Calculated properties

- InGaSSe2 [Cc, #9]: DFT-HSE06 computed minimum direct energy gap 2.118 eV
- Si2C3 [I-4m2, #119]: DFT-HSE06 computed minimum direct energy gap 2.531 eV
- GaP [Pa-3]: DFT-r2SCAN computed minimum direct energy gap 0.543 eV; vs experiment: GaP (F-43m): smallest direct gap = 2.9 eV (0 K)
- Pb2Zn3Se3Te2 [R3m, #160]: DFT-HSE06 computed minimum direct energy gap 1.288 eV
- LiAlTe2 [I4/mcm]: DFT-r2SCAN computed minimum direct energy gap 1.622 eV
- TiRuAl2 [F-43m, #216]: DFT-HSE06 computed minimum direct energy gap 0.901 eV, hole effective mass m_h* harmonically averaged over directions 0.529 m0, shear modulus (VRH average) 63.23 GPa, isotropic Young's modulus in the Voigt–Reuss–Hill (VRH) scheme 169.9 GPa, elastic stiffness c11 207.8 GPa, elastic stiffness c12 168.3 GPa
- Al2AsSb [R3m, #160]: r²SCANh computed minimum direct energy gap 1.307 eV
- LiNbOsPb [F-43m, #216]: DFT (LDA) computed minimum direct energy gap 1.298 eV
- SiAsH [R3m, #160]: rev-vdW-DF2 computed minimum direct energy gap 2.530 eV
- HfSn3SSe7 [P3m1, #156], (0001) plane strained biaxially by -1.2%: rVV10 computed minimum direct energy gap 0.766 eV
- Ca4AsTe2Cl [I4/mmm, #139]: r²SCAN50 computed minimum direct energy gap 4.579 eV
- Pb3O4 [Pbam, #55], uniaxially strained by +3% along [010]: DFT (LDA) computed minimum direct energy gap 1.503 eV
- MgS [P42/mnm, #136], (110) plane strained biaxially by +1%: PBEsol+D3 computed minimum direct energy gap 3.115 eV
- Cd4SSe2Te [Amm2, #38]: DFT-PBEsol (remark: doubtful: the gap is so narrow that the bands may be crossed or inverted) computed minimum direct energy gap 0.129 eV
- Si5GeSn4 [I-4m2, #119], at p = 4 GPa: PBEsol+D3(BJ) (remark: doubtful: the gap is so narrow that the bands may be crossed or inverted) computed minimum direct energy gap 0.114 eV
- Ba3SeTe2 [P-3m1]: PBE0 computed minimum direct energy gap 3.442 eV
- Mg2BN2Cl [C2/c]: DFT-r2SCAN computed minimum direct energy gap 4.487 eV
- chalcopyrite ZnSiP2, (100) plane strained biaxially by +2%: GLLB-SC computed minimum direct energy gap 2.319 eV; vs experiment: unstrained ZnSiP2 (I-42d): smallest direct gap = 2.96 eV (300 K, electroreflectance)
- SiGe7 [P-4m2, #115], -3% uniaxial deformation along [110], cell otherwise fixed: DFT-HSE06 computed minimum direct energy gap 1.005 eV, ΔE vs. the undeformed cell 8.687 meV per atom, uniaxial normal stress (compression negative) -4.166 GPa
- Be5STe4 [R3m, #160], (10-10) plane strained biaxially by +1%: DFT-HSE06 computed minimum direct energy gap 2.627 eV, ΔE vs. the undeformed cell 1.854 meV per atom, mean biaxial stress (tension positive) 1.414 GPa
- InGa3N3As [Cm]: HISS (remark: doubtful) computed minimum direct energy gap 0.326 eV
- Mg3BN3 [P4/mmm], +1.2% uniaxial strain along [110]: MS1 computed minimum direct energy gap 0.754 eV
- Rb2CsIrO6 [Fm-3m]: DFT (LDA) computed minimum direct energy gap 0.439 eV
- RbPbIrH6 [P3m1, #156], using the KPbIrH6 cell parameters: DFT-HSE06 computed minimum direct energy gap 3.245 eV
- AlVO4 [F-43m, #216]: LC-ωPBE computed minimum direct energy gap 10.88 eV
- BaZnO2 [Cmcm, #63]: DD-r²SCANH computed minimum direct energy gap 4.915 eV
- Rb2I2BrCl [Cm], +1.12% shear strain between [001] and [010]: vdW-DF-cx computed minimum direct energy gap 2.008 eV
- NaPdO6Br [P312, #149]: evGW0@PBEsol computed minimum direct energy gap 3.395 eV
- K2PdClBr3 [Amm2, #38]: evGW@r²SCAN computed minimum direct energy gap 4.567 eV
- Pb2SeTe [R-3m, #166]: HSEsol computed minimum direct energy gap 0.807 eV; vs experiment: PbSe0.5Te0.5 (alloy, Fm-3m): band gap = 0.3 eV (300 K, optical gap)
- CsKLi2Se2 [P4mm]: DFT-HSE06 computed minimum direct energy gap 3.360 eV
- Sr4Sb2O [I4mm, #107]: DFT (LDA) (remark: doubtful) computed minimum direct energy gap 1.026 eV